DFT results

At the HSE06 hybrid DFT level, RbBrCl₂ in R-3m, rhombohedral shows an atomic volume of 32 Å³ per atom.

According to HSEsol, β-cobalt aluminide has an atomic volume of 11 Å³ per atom.

According to DFT (PBEsol), MoSi2-type Ti₂Pd in I4/mmm, tetragonal (under uniaxial strain of -2.25% in the [100] direction) has an atomic volume of 15 Å³ per atom. In experiments on unstrained Ti2Pd (I4/mmm), the volume is 16.00 Å³/atom (diffraction).

According to HSE06 hybrid DFT, MgPt₂Si in I4/mmm, tetragonal has an atomic volume of 14 Å³ per atom.

According to PET-MAD-S 1.6 (machine-learned potential), Sr₂Mg₂SiGe in P4mm, tetragonal has an atomic volume of 26 Å³ per atom.

According to r²SCAN+rVV10, In4SnO8 in C2/m (-0.8% uniaxial strain along [001]) has an atomic volume of 14 Å³ per atom.

At the HSE06 hybrid DFT level, Mg₂ScPd₃ in P4/mmm, tetragonal (under uniaxial strain of +1.5% in the [110] direction) shows an atomic volume of 17 Å³ per atom.

At the PET-MAD-S 1.6+D3(BJ) (machine-learned potential) level, ZnIn₂SnN₄ in I-4, tetragonal shows an atomic volume of 14 Å³ per atom.

According to r2SCAN meta-GGA, Y2CuZnAs2O2 in P-4m2 has an atomic volume of 17 Å³ per atom.

At the r2SCAN meta-GGA level, Fe₅Ni in P4/mmm, tetragonal (remark: not the ground state) shows an atomic volume of 12 Å³ per atom.

According to HSE06 hybrid DFT, KTlCu₂Br₂Cl₂ in C2, monoclinic has an atomic volume of 32 Å³ per atom.

According to r2SCAN meta-GGA, HfPd in Cmcm, orthorhombic has an atomic volume of 18 Å³ per atom.

At the r²SCANh level, RbCs2As in Fm-3m shows an atomic volume of 42 Å³ per atom.

At the DFT (PBEsol) level, La₂Zn₂PSbO₂ in P4mm, tetragonal (under uniaxial strain of +1.5% in the [100] direction) shows an atomic volume of 19 Å³ per atom.

According to DFT (PBEsol), In4N2AsSb in Pmm2 has an atomic volume of 22 Å³ per atom.

According to DFT (PBEsol), Sr₂Cu₃AgTe₄ in C222, orthorhombic has an atomic volume of 24 Å³ per atom.